formula  space group  case  method  remark  result  lab value
Co3Pd  Imm2  ferromagnetic order  GGA-PBE  -  magnetization M 1.4 μB per atom  -
calcite-type indium borate  -  -  AM05  doubtful  hole eff. mass (directional harmonic avg.) 1.614 m0  -
PdMg2Zn  P4/mmm  -  GGA-PBEsol  -  E_f -0.4 eV/atom  -
HfGeO4 (hafnium germanate)  I-4m2  -  GGA-PBE  -  lowest zone-centre optic mode frequency (negative when imaginary) 134.3 cm^-1  -
BaMg2Pb2  P4/nmm  +1.5% biaxial strain in the (001) plane  GGA-PBEsol  -  lattice parameter a 5.009 Å; c-axis lattice parameter 12.06 Å; crystallographic density D_x 6.591 g/cm^3; mean nearest-neighbor separation 3.079 Å; minimum first-shell distance around Ba 3.806 Å; maximum first-shell Ba–neighbour separation r_max 3.931 Å  unstrained BaMg2Pb2 (CaBe2Ge2 type, P4/nmm): a = 5, c = 12.11 Å (X-ray diffraction), density 6.5 g/cm³ (measured density)
NiAs-type MnSb  P63/mmc  -  rSCAN  -  magnetization M 1.9 μB per atom  saturation moment per atom 1.75 μB (0 K)
ordered Mg0.5Zn0.5O  Pmn21  -  PBE+D3(BJ)  -  mean atomic volume 13 Å³ per atom  -
rhombohedral LaAlO3  R-3c  -  GW (G0W0@PBE)  -  calculated E_gap 5.8 eV  band gap 5.6 eV (single crystal, optical measurement)
wurtzite zinc selenide  P63mc  -  GGA-PBE  -  elastic constant C33 111.8 GPa; elastic constant C44 22.61 GPa  -
Ru  Im-3m  -  LDA  -  mean atomic volume 13 Å³ per atom  Ru (P63/mmc): volume 13.57 Å³/atom (diffraction)
rutile titanium dioxide  P42/mnm  -  GGA-PBEsol  without LO-TO splitting  maximum zone-center phonon frequency (no LO-TO splitting) 795 cm^-1  highest zone-centre phonon 826 cm⁻¹ (rutile, Raman)
κ-Fe3AlC  Pm-3m  -  LDA  -  magnetization M 0.2 μB per atom  -